L12 Pd3Sn (Pm-3m) by SOGGA11 -> volume per atom 17 Å^3/atom [observed: volume 15.61 Å³/atom (diffraction)]
MgSe$_{2}$Zn (R-3m, No. 166) by r2SCAN+D3(BJ) -> volume per atom 19 Å^3/atom
Ag$_{3}$La$_{4}$Pd$_{2}$Zn$_{3}$ (Fmm2, No. 42) by r2SCAN -> volume per atom 23 Å^3/atom
α-sodium azide by HSE06 -> volume per atom 15 Å^3/atom
AlMo$_{7}$ (P4/mmm, No. 123) by PBEsol -> volume per atom 15 Å^3/atom
AgCu$_{2}$Ir (P4/mmm, No. 123), at 5 GPa by LDA -> volume per atom 13 Å^3/atom
HfMnRhTi (P4mm, No. 99) by r2SCAN -> volume per atom 15 Å^3/atom
NaIrTe2 (P63/mmc), -1.5% biaxial strain in the (0001) plane by PET-OMat-S (machine-learned potential) -> volume per atom 26 Å^3/atom
In$_{4}$P$_{3}$Sb (Amm2, No. 38), (100) biaxial strain, ε = +1.5% by PET-MAD-S 1.6 (machine-learned potential) -> volume per atom 28 Å^3/atom
AlBGaInP$_{4}$ (Pm, No. 6) by r2SCAN -> volume per atom 19 Å^3/atom
InGa5P6 (P31m) by GFN1-xTB (tight binding) -> volume per atom 23 Å^3/atom
B2 RuSc by LDA -> volume per atom 15 Å^3/atom [observed: volume 16.43 Å³/atom (diffraction)]
Ca$_{2}$Se$_{3}$Sn (Immm, No. 71) by LDA -> volume per atom 25 Å^3/atom
Rh$_{3}$Ta (P6$_{3}$/mmc, No. 194) by r2SCAN -> volume per atom 14 Å^3/atom [observed: Rh3Ta (Pm-3m): volume 14.38 Å³/atom (diffraction)]
HgScAu2Si2 (P-6m2) by PBEsol -> volume per atom 18 Å^3/atom
La$_{3}$O$_{7}$Ta (C222$_{1}$, No. 20) by r2SCAN -> volume per atom 15 Å^3/atom